Computed values

| Crystal | Symmetry | Functional | Largest atomic moment [μB] | Magnetisation [T] | Lead of parallel spins over the best other order [meV per magnetic atom] | experimental value |
|---|---|---|---|---|---|---|
| Cr2F5 | C2/c | r2SCAN+U | 3.06 | 0.00 | -9 | ordered moment = 2.66 μB (for Cr, 2 K, neutron powder diffraction) |
| LiMn2FeF8 | P-1 | r2SCAN+U | 4.23 | 0.44 | -50 | - |
| MnV2O5 | Cmcm | DFT-PBE | 3.84 | 0.00 | -30 | - |
| Fe2OCl4 | C2/m | r2SCAN+U+rVV10 | 3.56 | 0.00 | -191 | - |